Computed values

Calculations on CaCdSn2 [P4/mmm, No. 123] ((001) plane strained biaxially by +1.2%) with PBE (remark: without LO-TO splitting) yield a highest phonon wavenumber at q = 0 (without LO–TO splitting) of 185 cm⁻¹.

With HSE06@PBE, we obtain for a 2D sheet of PbSnCl4 (lattice parameters set to PbSnBr4 values) an electron affinity (EA) of 4.15 eV.

With SevenNet-0 (machine-learned potential), we obtain for MgTiO3 [P4mm] a cell volume per atom of 13.0 Å^3/atom. In experiments on MgTiO3 (R-3), the volume is 10.25 Å³/atom (diffraction).

With r2SCAN, we obtain for cubic perovskite BaRuO3 [Pm-3m] a net magnetic moment μ of 0.45 Bohr magnetons per atom. As measured, BaRuO3 (Pm-3m) has a saturation moment per atom of 0.16 μB (3C cubic perovskite).

Calculations on zincblende indium(III) nitride with PBE yield a cell volume per atom of 16.0 Å^3/atom. Measurements on InN (P63mc) find a volume of 15.39 Å³/atom (diffraction).

With PBEsol, we obtain for BaVSb2 [I4/mmm, No. 139] a mass density of 6.348 g/cm^3, an average nearest-neighbour interatomic distance of 2.968 Å, a cell parameter a of 4.225 Å, a unit-cell edge length c of 25.31 Å and a V-site bond length averaged over the 4 nearest neighbours of 2.712 Å.

Calculations on ScGaAl6N8 [Pm, No. 6] with PBEsol yield an E_f of -1.40 eV per atom.

Calculations on GaZnAlO4 [R3m, No. 160] (lattice parameters set to ScZnAlO4 values) with PBEsol (remark: without LO-TO splitting) yield a highest phonon wavenumber at q = 0 (without LO–TO splitting) of 595 cm⁻¹.